antifluorite dirubidium selenide, -1.2% biaxial strain in the (001) plane by HSE06@PBE => calculated E_gap 2.7 eV
alpha-elemental tin by PET-OMAD-S (machine-learned potential) => volume 35 A^3/atom; vs lab value: volume = 34.19 Å³/atom (diffraction)